## ordered AlP0.5As0.5 (P3m1, #156), (0001)-plane biaxial strain: +2.4%
GW (G0W0 from PBE) results
theoretical energy band gap: 2.31 eV

## rock-salt MgSe (Fm-3m, #225)
r²SCAN results
theoretical energy band gap: 2.49 eV
experimental value: MgSe (zincblende, F-43m): band gap = 4.0 eV

## 3C-SiC (F-43m), +2% uniaxial strain along [110], other dimensions held
PBE0 results
theoretical energy band gap: 2.85 eV
experimental value: unstrained SiC (β (cubic, 3C), F-43m): band gap = 2.3 eV

## Pd2SrGe2 (I4/mmm, #139)
r²SCAN results
theoretical energy band gap: 0.00 eV
experimental value: band gap = 0 eV (ThCr2Si2 type, a metal, no gap)

## InCu2Sn (P-6m2), on the lattice of AgCu2Sn
PBEsol results
theoretical energy band gap: 0.00 eV

## cubic antiperovskite Sr3NBi
PBE0 results
theoretical energy band gap: 1.51 eV
experimental value: optical gap = 0.89 eV (at an unstated temperature, by diffuse reflectance, on a powder)

## spinel ZnIn2O4 (Fd-3m)
HSE06@PBE results
theoretical energy band gap: 2.86 eV

## CdAs2 (I4122, #98), (001)-plane biaxial strain: -0.8%
B3LYP results
theoretical energy band gap: 1.29 eV
experimental value: unstrained CdAs2 (I4122): band gap = 1.0 eV (approximate value, crystalline)